First-principles data

r²SCAN+D3(BJ) predicts that BiSbSe₂ (P3m1) has a calculated band gap of 0.00 eV.
HSE06@PBE gives CdK₆Te₄ (P6₃mc) a calculated band gap of 2.31 eV. In the lab, it shows a band gap of 2.51 eV (powder, optical).
SCAN predicts that yttrium monoaluminate (R32) (-2% uniaxial strain along [0001]) has a calculated band gap of 4.66 eV.
mBJ gives Sn2S3Se (Imm2) (+1.5% biaxial strain in the (001) plane, other dimensions held) a calculated band gap of 1.54 eV.
HSE06@PBE predicts that Ga₃In₃O₁₂W (R3) (-1% biaxial strain in the (0001) plane) has a calculated band gap of 3.39 eV.
HSE06@PBE predicts that AlAs₄Ga₃ (I-42m) (+1.5% biaxial strain in the (100) plane) has a calculated band gap of 1.34 eV. Experiment gives Ga0.75Al0.25As (alloy, F-43m) a band gap of 1.81 eV (film, 300 K, direct, reflectivity).
LAK predicts that PtRu₁₁ (Pmm2) (+1.5% uniaxial strain along [100]) has a calculated band gap of 0.00 eV.
DFT-r2SCAN predicts that C₄HfNbTa₂ (Pmm2) has a calculated band gap of 0.00 eV.
DFT-HSE06 predicts that Ba₂GaO₆P (Pmm2) has a calculated band gap of 2.00 eV.
PBEsol+D3 gives As₂GaIn₃Sb₂ (P-4m2) a calculated band gap of 0.00 eV.
DFT-PBEsol predicts that CrMoNb (P3m1) (on the lattice of NbWMo) has a calculated band gap of 0.00 eV.
DFT-r2SCAN predicts that gupeiite (triiron silicide) (at 5 GPa) has a calculated band gap of 0.00 eV. When Fe3Si (Fm-3m) at ambient pressure is measured, the band gap is 0 eV (metallic, no gap).
PBE0@PBE predicts that CdS₂Te₂Zn₃ (Amm2) (Imm2 order) has a calculated band gap of 2.14 eV.
DFT-PBE gives Al₄As₃Sb (Pmm2) a calculated band gap of 0.84 eV.
HSE06@PBE predicts that S₃Se₅Sn₄ (Cm) has a calculated band gap of 1.30 eV.
HSE06@PBE gives matlockite-type BrFPb a calculated band gap of 3.43 eV.
DFT-PBE predicts that CHf₂N₄Zr₃ (I4mm) (+1% uniaxial strain along [110]) has a calculated band gap of 0.00 eV.
DFT-PBEsol predicts that AgCoW₂ (Pmmm) (on the lattice of Ru2CoAg) has a calculated band gap of 0.00 eV.
HSE06@PBE predicts that β-zinc metaphosphate (+1% uniaxial strain along [100]) has a calculated band gap of 6.86 eV.
DFT-PBEsol gives B-gadolinium(III) oxide (-1.2% biaxial strain in the (001) plane) a calculated band gap of 2.90 eV. In the lab, Gd2O3 (C2/m) shows an optical gap of 5.1 eV (roughly, at an unstated temperature, by electron energy-loss spectroscopy, on a thinned polycrystal).
DFT-HSE06 predicts that Bi₃GeSbSe₇ (P3m1) has a calculated band gap of 0.72 eV.
DFT-HSE06 gives Bi₂O₆TiZn (P4mm) a calculated band gap of 2.59 eV.
DFT-PBEsol predicts that La2PbSnS6 (P21/c) (-3.6% uniaxial strain along [100], other dimensions held) has a calculated band gap of 0.00 eV.
DFT-PBE predicts that B₂HgO₆Sr₂ (R-3m) (-2% biaxial strain in the (0001) plane) has a calculated band gap of 1.16 eV.